Compound & Symmetry & Method & Average volume per atom [Å^3/atom] & expt. \\
\hline
VNi14Rh & Amm2 & r²SCAN & 10.9 & - \\
Na$_2$Li$_2$SrBi$_2$ & R-3m & r2SCAN+rVV10 & 27.7 & - \\
La6C2NCl3 & C2/m & r²SCAN & 23.1 & - \\
NiPt$_3$ & C2/m & r²SCAN & 14.4 & - \\
C3H4N2O2 & C2/c & r2SCAN+rVV10 & 8.4 & volume 9.05 Å³/atom (190 K, diffraction) \\
CsCl-type MnHg & - & r²SCAN & 18.2 & volume 18.21 Å³/atom (diffraction) \\
rhombohedral cerium oxyfluoride & - & r2SCAN+U & 15.5 & - \\
Sc$_5$Co$_2$In$_2$Ga & P4/mbm & r²SCAN & 19.5 & - \\
ZnCr$_5$Se$_8$ & F-43m & r²SCAN & 21.1 & - \\
Mg4AuGa & R-3m & r²SCAN & 22.0 & - \\
KPbSnCl$_5$ & C2/c & r2SCAN+rVV10 & 32.2 & - \\
CaPt5Sn2 & Immm & r²SCAN & 19.3 & - \\
YGaI$_4$ & C2/m & r2SCAN+rVV10 & 39.9 & - \\
Sc$_2$ZrCuO & P4/mmm & r²SCAN & 16.3 & - \\
TlMnTiCl$_6$ & Cc & r2SCAN+U+rVV10 & 27.6 & - \\
Hf$_2$Ni$_3$Al$_5$ & Cmc2$_1$ & r²SCAN & 14.8 & - \\